- Sr2In2AlPb [P3m1], +3.6% uniaxial strain along [1-100]: DFT (PBE) atomic volume 30.9 Å³/atom
- ScGaSi2O7 [C2]: DFT (PBEsol) atomic volume 10.9 Å³/atom
- Y₂NBr₃ [#72], under 3 GPa: DFT (PBEsol) atomic volume 22.4 Å³/atom
- NaCuO [#139], ε_[100] = -3%, uniaxial: CHGNet 0.3.0+D3(BJ) (machine-learned potential) atomic volume 14.6 Å³/atom; vs experimental value: unstrained NaCuO (I4/mmm): volume 15.27 Å³/atom (diffraction)